NiO2F2 (P-1)
functional: evGW@r2SCAN
theoretical direct band gap: 3.384 eV

2H-silicon carbide, [112̄0] axis strained uniaxially by +1%
functional: PBEsol+D3
average volume per atom: 10 A^3/atom
observed: unstrained SiC (P63mc): volume 10.34 Å³/atom (diffraction)